First-principles data

Compound  Symmetry  Case  Theory  Result  measured
Ti4O  P312  -  r2SCAN  calculated band gap 0.00 eV  -
BiPdS  P213  -  r2SCAN  volume 21.3 Å³/atom  -
Ca8CoSi8F48  P1  -  r2SCAN  formation energy -3.64 eV/atom  -
AgSbS  Pnma  -  r2SCAN  volume 27.1 Å³/atom  -
Li3CuO3  P42/mnm  -  r2SCAN+rVV10  volume 9.4 Å³/atom  -
SnHgCu2Te3S  Cm  -  r2SCAN+rVV10  volume 27.4 Å³/atom  -
CdMg2O3  P-3m1  -  HSEsol  calculated least direct gap 3.91 eV; density 5.62 g/cm³; energy above competing phases 52 meV/atom  -
Zn2Te3O8  C2/c  -  r2SCAN+rVV10  volume 14.4 Å³/atom  volume 14.82 Å³/atom (diffraction)
ErAsTe  Pnma  -  r2SCAN+rVV10  formation energy -1.36 eV/atom  -
defect chalcopyrite In2HgTe4  -  -  r2SCAN+rVV10  net magnetic moment 0.00 μB/atom  -
Cu3TlTe3  R-3  -  r2SCAN  net magnetic moment 0.00 μB/atom  -
In4NiHo  Cmcm  -  r2SCAN  volume 21.6 Å³/atom  -
ZrAsTe  Immm  -  r2SCAN+rVV10  density 6.85 g/cm³; energy above competing phases -13 meV/atom; cohesive energy 4.89 eV/atom; states at Fermi level 0.11 per eV per atom  -
TiMgN2  P6_3/mmc  -  r2SCAN  net magnetic moment 0.00 μB/atom  -
TaON  C2/m  -  r2SCANh  formation energy -2.15 eV/atom  -
L21 InAu2Ce(211) surface  -  -  PBEsol  work function 3.58 eV  -
Ti2CS  P63/mmc  (0001) surface  r2SCAN  adsorption energy of H by r2SCAN -1.05 eV; adsorption energy of OH by r2SCAN -2.594 eV; adsorption energy of H less that of OH by r2SCAN 1.55 eV  -
Sr2SiS4(010) surface  Pnma  -  r2SCAN  surface energy 0.60 J/m2  -
Cu6Ba2As3(10-10) surface  P-62m  -  r2SCAN  adsorption energy of H2O by r2SCAN -0.97 eV; adsorption energy of NH3 by r2SCAN -0.84 eV; adsorption energy of H2O less that of NH3 by r2SCAN -0.127 eV  -
SnHgAg2Se2S2  C2  -  HSE06+D3  formation energy -0.29 eV/atom  -
GaCu3Te4  I-42m  -  r2SCAN+rVV10  shear modulus 15 GPa; Young's modulus 41 GPa  -
Zn3La4O9  Pnma  -  r2SCAN  energy of a vacancy of O in a face 5.01 eV  -
Ca3GeO  Pnma  -  HSE06  volume 21.0 Å³/atom  volume 21.12 Å³/atom (diffraction)
SnPd7Sb2  I4/mmm  H_i defect  r2SCAN  binding energy of one added H atom -0.49 eV; volume that one added H atom takes up 1.6 Å³; change of the cell's net moment with one H atom added 0.00 μB  -